Ga₃Al₃P₄As₂ [P3m1, no. 156], neutral vacancy on the Ga sublattice (V_Ga) (site 1 of 3), supercell size: 48 atoms by DD-RSH-CAM (remark: doubtful: the moment doesn't fit the electron count, so bands are partly filled on this k-mesh) -> computed widest gap near the Fermi level 1.016 eV, computed gap between filled and empty levels 0.000 eV, net spin moment of the cell 1.5 μB, largest spin moment on one atom 0.314 μB
Mg₂Cd₃HgTe₆ [P3m1, no. 156], neutral vacancy on the Cd sublattice (V_Cd) (site 1 of 3), supercell size: 36 atoms by BEEF-vdW -> computed widest gap near the Fermi level 0.551 eV, computed gap between filled and empty levels 0.000 eV
Ga4PAs3 [Pm], Ge substituting for As (site 5 of 6), 1 in 12 by DFT-HSE06 -> computed widest gap near the Fermi level 1.259 eV, computed gap between filled and empty levels 0.000 eV; vs measured: Ga4PAs3 (alloy, F-43m): band gap = 1.72 eV (film, photoluminescence)
Cu2GeS3 [Cmc21] by DD-r2SCANH -> computed widest gap near the Fermi level 1.336 eV, computed gap between filled and empty levels 1.336 eV; vs measured: Cu2GeS3 (Cc): band gap = 1.65 eV (powder, 295 K, quantum-efficiency edge)
RbAlS₂ [Ama2, no. 40], I-on-S substitution (I_S) (5-fold site), substituted fraction x = 1/16 by HISS -> computed widest gap near the Fermi level 1.877 eV, computed gap between filled and empty levels 1.877 eV, net spin moment of the cell 1 μB, largest spin moment on one atom 0.133 μB
orthorhombic magnesium silicon nitride [Pna2₁, no. 33] by HSE06+SOC -> computed widest gap near the Fermi level 5.555 eV, computed gap between filled and empty levels 5.555 eV; vs measured: band gap = 5.6 eV (X-ray emission and absorption)
Ta2VO6 [P42/mnm] by DFT-HSE06 (remark: not the ground state) -> computed widest gap near the Fermi level 1.279 eV, computed gap between filled and empty levels 1.279 eV, largest spin moment on one atom 2.550 μB
ordered Zr₀.₇₅Ti₀.₂₅O₂ [Cmmm, no. 65] by r2SCAN+D3(BJ)-ATM -> computed widest gap near the Fermi level 3.029 eV, computed gap between filled and empty levels 3.029 eV
Cd4Zn3Te7 [R3m] by DFT-HSE06 -> computed widest gap near the Fermi level 1.579 eV, computed gap between filled and empty levels 1.579 eV
thortveitite-type scandium pyrosilicate, Ir-on-Si substitution (Ir_Si), substituted fraction x = 1/8 by DFT-r2SCAN -> computed widest gap near the Fermi level 1.284 eV, computed gap between filled and empty levels 1.284 eV
Ruddlesden-Popper distrontium titanate [I4/mmm, no. 139], Se-on-O substitution (Se_O) (next to 2 Ti), substituted fraction x = 1/20 by DFT-HSE06 -> computed widest gap near the Fermi level 2.838 eV, computed gap between filled and empty levels 2.838 eV; vs measured: undoped Sr2TiO4 (I4/mmm): band gap = 3.52 eV (powder, 295 K, diffuse reflectance)
zinc metasilicate (ZnSiO₃) [Ibam, no. 72] by r2SCAN0 -> computed widest gap near the Fermi level 6.403 eV, computed gap between filled and empty levels 6.403 eV
Cd3Zn4S3Te4 [R3m], Bi substituting for S (site 2 of 3), 1 in 9 by DFT-HSE06 (remark: doubtful: the run may have ended in a false, metastable or unconverged electronic or spin state) -> computed widest gap near the Fermi level 0.801 eV, net spin moment of the cell 0.000 μB, largest spin moment on one atom 0.042 μB
GaAl₂Sb₃ [P2, no. 3], In-on-Ga substitution (In_Ga), substituted fraction x = 1/4 by DFT-HSE06 -> computed widest gap near the Fermi level 1.247 eV, computed gap between filled and empty levels 1.247 eV
ordered Sn₀.₅Si₀.₂₅Ge₀.₂₅O₂ [C2, no. 5] by DFT-PBEsol -> computed widest gap near the Fermi level 2.633 eV, computed gap between filled and empty levels 2.633 eV
InGa3Al2N6 [C222] by DD-r2SCANH -> computed widest gap near the Fermi level 3.625 eV, computed gap between filled and empty levels 3.625 eV
CsAg₃Se₂ [C2/m, no. 12], neutral vacancy on the Ag sublattice (V_Ag) (next to 7 Ag and 3 Se), supercell size: 36 atoms by DFT-HSE06 -> computed widest gap near the Fermi level 1.042 eV, computed gap between filled and empty levels 0.000 eV
La₂Cd₂PSbO₂ [P4mm, no. 99], Sn-on-Sb substitution (Sn_Sb), substituted fraction x = 1/4 by DFT-HSE06 (remark: doubtful) -> computed widest gap near the Fermi level 0.548 eV, net spin moment of the cell 1 μB
AgGaPtO₄ [Imma, no. 74], Cd-on-Ag substitution (Cd_Ag), substituted fraction x = 1/4 by DFT-HSE06 -> computed widest gap near the Fermi level 1.530 eV, computed gap between filled and empty levels 0.000 eV, net spin moment of the cell 1 μB, largest spin moment on one atom 0.285 μB
K₂H₂FeOF₅ [C2/c, no. 15], neutral vacancy on the F sublattice (V_F) (site 3 of 3), supercell size: 44 atoms by DFT-HSE06 -> computed widest gap near the Fermi level 1.894 eV, computed gap between filled and empty levels 0.081 eV, net spin moment of the cell 19 μB, largest spin moment on one atom 4.245 μB
AgAlSiSe4 [I-4], Hg substituting for Ag, 1 in 5 by DFT-HSE06 -> computed widest gap near the Fermi level 1.840 eV, computed gap between filled and empty levels 0.000 eV
PtSnS [Pca21], neutral Xe interstitial, 24-atom cell by TASK -> computed widest gap near the Fermi level 0.361 eV, computed gap between filled and empty levels 0.000 eV
ordered In₀.₂Ga₀.₂Al₀.₆Sb [Cm, no. 8], Sn-on-Sb substitution (Sn_Sb) (next to 3 Al and 1 In), 10% Sn doping by DFT-HSE06 -> computed widest gap near the Fermi level 0.954 eV, computed gap between filled and empty levels 0.000 eV
InGa₆P₇ [R3, no. 146], neutral vacancy on the P sublattice (V_P) (site 3 of 3), supercell size: 28 atoms by DFT-PBEsol (remark: doubtful: the moment doesn't fit the electron count, so bands are partly filled on this k-mesh) -> computed widest gap near the Fermi level 0.981 eV, computed gap between filled and empty levels 0.000 eV